DFT results

Q: What does PBE give for Cu<sub>3</sub>NiAl<sub>4</sub> (R3)?
A: The calculated band gap is 0.00 eV.

Task: estimate the GFN1-xTB (tight binding) result for HfSi5N8 (I-4) (remark: doubtful: the cell is unstable against strain in DFT).
Answer: bulk modulus B<sub>0</sub> 189 GPa

Q: What does PBEsol give for Ag<sub>5</sub>As (R32)?
A: The cell parameter a is 5.033 angstrom, the unit cell dimension c is 13.91 angstrom, the theoretical density is 10.03 g cm⁻³, the mean nearest-neighbour (NN) spacing is 2.855 angstrom, the minimum distance from As to its nearest neighbors is 2.862 angstrom and the maximum first-shell As–neighbour separation r<sub>max</sub> is 2.906 angstrom.

Q: What does PBEsol give for La2CoO4 (I4/mmm) (+1.2% biaxial strain in the (001) plane)?
A: The V/N is 13.0 Å^3/atom.
In experiments on unstrained La2CoO4 (Cmce), the volume is 13.50 Å³/atom (diffraction).